Simulation summary

Y7In3N2 (I4/mmm) by PBEsol -> bulk modulus 79 GPa
BaFe2O4 (Cmc21) by Boltzmann equation in r2SCAN+U -> share of the lattice thermal conductivity that is tunnelling between modes at 300 K by the Boltzmann equation in r2SCAN+U 14.96 %, mean width of the phonons, as a share of their frequency, at 300 K by the Boltzmann equation in r2SCAN+U 2.60 %
Y8TiN6 (R-3) by PBEsol -> net moment 0.00 μB/atom
LaY2Mg2 (Cmcm) by r2SCAN (remark: the magnetic order is undecided) -> net moment 0.12 μB/atom
Cs2AgAlCl6 (Fm-3m), carriers: both by a thermal average over PBEsol's bands (fitted to HSE06's, with spin-orbit coupling) -> holes' conductivity mass on HSE06's bands 1.729 mₑ
CuAu-ordered CuInS2 by phonons at Γ and the response to a field (r2SCAN) -> static permittivity, as AMSET was given it 12.1, polar phonon's effective energy 33 meV
LaFeRhSi2 (P4/nmm) by r2SCAN -> net moment 0.00 μB/atom
SrVS3 (Cmc21) by HSE06 -> calculated least direct gap 2.00 eV
Sr2AuSb (Fm-3m) by r2SCAN -> net moment 0.00 μB/atom
Zr4Zn2O (P4/mmm) by r2SCAN -> bulk modulus 128 GPa
tetragonal Sr2NiMoO6 by Boltzmann equation in r2SCAN+U (remark: without scattering by spins) -> ratio of the best direction's lattice thermal conductivity to the worst's at 300 K by the Boltzmann equation in r2SCAN+U 1.16, lattice thermal conductivity in its worst direction at 300 K by the Boltzmann equation in r2SCAN+U 2.43 W/(m K), mean lattice thermal conductivity in r2SCAN+U at 300 K 2.56 W/(m K)
AlPO4 (I-4) by the Bethe-Salpeter equation (on r2SCAN's bands) -> binding energy of the lowest singlet exciton by the Bethe-Salpeter equation 1.503 eV, height of the lowest singlet exciton above the lowest triplet 277.1 meV, best-polarised oscillator strength of the first bright exciton 0.2 per nm³, total oscillator strength of the first bright exciton 0.11 per nm³, separation of the lowest singlet from the first that isn't dark 950 meV, height of the first bright exciton above the lowest singlet 1068 meV
MgCd3Se4 (P-43m) by r2SCAN+rVV10 -> net moment 0.00 μB/atom
orthorhombic CaTiO3(100) by r2SCAN+rVV10 -> surface energy 1.37 J/m2
CdZn3S4 (P-43m) by r2SCAN -> bulk modulus 73 GPa
Ag2InAlO4 (P-3m1) by AMSET without the carriers' screening of phonons (r2SCAN's bands fitted to HSE06's, with spin-orbit coupling) -> mobility of holes at 600 K by AMSET 3 cm²/(V s), peak power factor with holes at 600 K by AMSET 16.9 μW/(cm K²), Seebeck coefficient with 10¹⁹ holes per cm³ at 600 K by AMSET 609 μV/K, peak figure of merit with holes at 600 K for an assumed lattice 0.76, mobility of holes at 600 K by AMSET along the second-best axis 4 cm²/(V s), rate at which polar phonons scatter holes in the pure crystal at 600 K 206.3 per ps
SrAl2O4 (C2) by HSE06 -> calculated least direct gap 6.12 eV; vs experiment: SrAl2O4 (P21): optical gap 6.5 eV (onset of fundamental absorption in VUV spectra)
SrGaTaO5 (C2/c) by r2SCAN with the gap of HSE06, with independent particles -> highest principal long-wave refractive index 1.92, energy of the single oscillator that stands for its dispersion 9.3 eV
K2BeF4 (Pnma) by r2SCAN -> density 2.70 g/cm³, energy above competing phases -32 meV/atom, cohesive energy 4.61 eV/atom
Sn2Te3(0001) (R-3m) by r2SCAN -> surface energy 0.06 J/m2
Mg2Al3CrS8 (R-3m), temperature: 300, mass of: Al, mass: 52.0 by Boltzmann equation in the hybrid HSE06, with Al's mass set to 52 (remark: without scattering by spins) -> lattice thermal conductivity along b at 300 K by the Boltzmann equation in HSE06, with one element's mass changed 10.26 W/(m K), lattice thermal conductivity along c at 300 K by the Boltzmann equation in HSE06, with one element's mass changed 11.53 W/(m K)
HfTiN2 (P4/mmm) by phonons alone in r2SCAN, at 300 K -> mean free path of electrons at 300 K in r2SCAN 3.0 nm
HfMoN2 (Pnma) by HSE06 -> calculated band gap 0.00 eV
Li2SiSe3 (Cc) by r2SCAN's bands fitted to HSE06's (with spin-orbit coupling) -> band gap of the bands used, in HSE06 with spin-orbit coupling 3.51 eV